First-principles data

HfO$_{8}$Si$_{2}$Zr (I$\bar{4}$m2) | WC | V/N 10.8 Å3/atom
CSi (P6$_{3}$/mmc) | rev-vdW-DF2 | unit-cell parameter a 3.101 angstrom | cell length c 6.988 angstrom | ρ 2.288 g/cm3 | average nearest-neighbor distance 1.791 angstrom; vs measured: CSi (α (2H), P63mc): density = 3.18 g/cm³ (single crystal, whiskers)
Co$_{4}$NbTa (F$\bar{4}$3m) | SevenNet-0 (machine-learned potential) | lowest optical-branch frequency at the BZ center (negative for an imaginary mode) 56.95 cm⁻¹
C (R$\bar{3}$m) | GFN1-xTB (tight binding) | V/N 8.7 Å3/atom; vs measured: C (Fd-3m): volume = 5.67 Å³/atom (323 K, diffraction)
spinel N$_{4}$Si$_{3}$ | DFT-PBEsol | ρ 3.979 g/cm3 | average nearest-neighbor distance 1.811 angstrom | unit-cell parameter a 7.766 angstrom | smallest separation between any silicon atom and another atom 1.782 angstrom; vs measured: density = 4.012 g/cm³ (γ (cubic spinel), polycrystal), a = 7.8 Å (γ, powder, X-ray diffraction)
3R-MoS2 (R3m), +0.8% uniaxial strain along [11-20] | GW (G₀W₀@PBE) | calculated band gap 1.12 eV
SiSn (R$\bar{3}$m) | DFT-PBE | V/N 27.7 Å3/atom
In3Ag5O4 (Cmmm) | DFT-PBE | density of states within about 0.4 eV of the Fermi energy 0.174 states/eV per atom
BaFeO$_{3}$ (Pm$\bar{3}$m) | DFT-HSE06 | maximum site-projected spin moment 3.519 Bohr magnetons
In$_{2}$SSe (R3m), +1.12% shear strain between [1-100] and [0001] | SevenNet-l3i5+D3(BJ) (machine-learned potential) | lowest optical-branch frequency at the BZ center (negative for an imaginary mode) 34.09 cm⁻¹
C14 TaCo2 (P63/mmc) | EAM (force field) | V/N 13.0 Å3/atom; vs measured: TaCo2 (Fd-3m): volume = 12.59 Å³/atom (diffraction)
C$_{5}$Si$_{4}$Sn (I$\bar{4}$m2), +1.5% biaxial strain in the (100) plane | DFT-PBE | V/N 11.8 Å3/atom
Al$_{2}$GaO$_{6}$Sc (R3), +3.38% shear strain between [1-100] and [0001] | DFT (LDA) | calculated direct gap E$_{g}$,dir 4.359 eV
LaFe4Al8 (I4/mmm) | DFT-PBE | maximum site-projected spin moment 1.570 Bohr magnetons
CoF$_{6}$Ni (P4$_{2}$nm) | PBE+U | V/N 11.7 Å3/atom
NiP$_{4}$Pb$_{3}$ (I$\bar{4}$2m) | DFT-PBEsol | ρ 6.714 g/cm3 | average nearest-neighbor distance 2.350 angstrom | unit-cell parameter a 5.826 angstrom | cell length c 11.72 angstrom | average of the 4 shortest interatomic distances from the Pb site 2.676 angstrom
Ge$_{2}$SiSn (P$\bar{4}$m2), -1% biaxial strain in the (001) plane | RPBE | strain energy 1.700 meV atom⁻¹ | mean biaxial stress (tension positive) -1.045 GPa
MoP (P$\bar{6}$m2), +0.8% uniaxial strain along [0001] | DFT-r2SCAN | V/N 14.5 Å3/atom; vs measured: unstrained MoP (P-6m2): volume = 14.35 Å³/atom (diffraction)
SSn (Imm2), +2.4% biaxial strain in the (010) plane | rev-vdW-DF2 (remark: doubtful) | largest normal-mode wavenumber at the simulation cell's Brillouin-zone center 174.3 cm⁻¹ | strain energy 7.740 meV atom⁻¹
VNiSi (F-43m) | DFT-PBEsol | aggregate compressional wave velocity V$_{P}$ 7.112 km/s | transverse elastic wave velocity in the polycrystal 3.728 km/s | Debye temperature from elastic constants 524.3 K
InC (Fm-3m), on the lattice of InN | PBEsol+SOC | density of states within about 0.2 eV of the Fermi energy 0.481 states/eV per atom | ⟨v$_{F}$⟩ 8.172 10⁵ m/s
FRb, nanosheet | HSE06@PBE | VBM depth below vacuum 7.32 eV
CrF$_{2}$O$_{2}$Sn (C2/c) | PBE+U | total magnetic moment per atom 0.00 μB/atom
GeSb$_{2}$Se$_{4}$ (I$\bar{4}$m2), at 1 GPa | DFT-PBEsol | V/N 25.0 Å3/atom
CaCr4S8 (R-3m), spins ferromagnetic | DFT-PBEsol | maximum site-projected spin moment 2.416 Bohr magnetons
H$_{2}$KLiTe$_{2}$ (Pm) | PW91 | calculated direct gap E$_{g}$,dir 2.295 eV
NbP (I41md), -0.5% biaxial strain in the (001) plane | DFT-PBEsol | strain energy 0.888 meV atom⁻¹ | mean biaxial stress (tension positive) -1.746 GPa
anatase TiO2 (I41/amd) | r²SCAN+rVV10 | electron effective mass m* 0.61 m0; vs measured: electron mass = 1 m_e (anatase, approximate)
PdCrO2 (C2/m), +1.5% uniaxial strain along [010] | HSE03 | calculated band gap 0.00 eV; vs measured: unstrained PdCrO2 (delafossite, paramagnetic, R-3m): band gap = 0 eV (metallic, no gap)
MoS$_{3}$TeW (P3m1), -3% biaxial strain in the (0001) plane | PBE0@PBE | calculated band gap 1.65 eV
InGa2AlP4 (Pm), +1% biaxial strain in the (010) plane | HSE06@PBE | calculated band gap 1.72 eV
Al$_{2}$LaO$_{6}$Sc (P$\bar{3}$m1), +1% biaxial strain in the (10-10) plane, other dimensions held | DFT-PBE | average nearest-neighbor distance 1.957 angstrom | minimum first-shell distance around La 2.373 angstrom | longest La bond length in the first coordination shell 2.375 angstrom